With GGA-PBEsol, we obtain for Pt2B (P63/mmc) (+2.25% biaxial strain in the (0001) plane) an average volume per atom of 12.9 Å^3/atom.

With GGA-PBEsol, we obtain for Ag2InGaTe4 (I-4) an average volume per atom of 31.4 Å^3/atom.

Calculations on anti-ThCr2Si2-type Er2BiO2 (I4/mmm) with r²SCAN yield a magnetic moment per atom of 1.14 μB per atom.

With r²SCAN+D3(BJ), we obtain for LuSbBr6 (C2) (remark: without LO-TO splitting) a highest phonon wavenumber at q = 0 (without LO–TO splitting) of 191 cm^-1.

With GGA-PBEsol, we obtain for Tl2MgSiSe4 (I-42m) (-1% (001) biaxial strain) an average volume per atom of 25.2 Å^3/atom.

Calculations on the titanium zinc germanide TiZn2Ge (P4/mmm) with GGA-PBEsol yield a Debye temperature from elastic constants of 415.6 K.

Calculations on Mo2WS5Te (P3m1) with GFN1-xTB (tight binding) (remark: doubtful: it relaxed to a cell whose proportions differ from the given one's by over 8%) yield an average volume per atom of 17.4 Å^3/atom.

Calculations on In4N3P (Cm) with GGA-PBEsol yield a heat of formation of 0.08 eV/atom.

With SCAN+rVV10, we obtain for 1T-PtS2 (P-3m1) (P = 1.5 GPa) a calculated direct gap Eg,dir of 1.114 eV.

With HSE, we obtain for NaCl-type GaSb (remark: without LO-TO splitting) a highest phonon wavenumber at q = 0 (without LO–TO splitting) of 114 cm^-1. In experiments on GaSb (F-43m), the highest zone-centre phonon is 226 cm⁻¹ (by Raman scattering, on a bulk sample).

Calculations on BeZn3Se2Te2 (Pmm2) (at 1.5 GPa) with r²SCAN (remark: without LO-TO splitting) yield a highest phonon wavenumber at q = 0 (without LO–TO splitting) of 487 cm^-1.

With BEEF-vdW, we obtain for the tungsten silicide W2Si (P-3m1) an in-plane ρλ product of 7.089 10⁻¹⁶ Ω m² and a ρ0λ along c of 5.376 10⁻¹⁶ Ω m².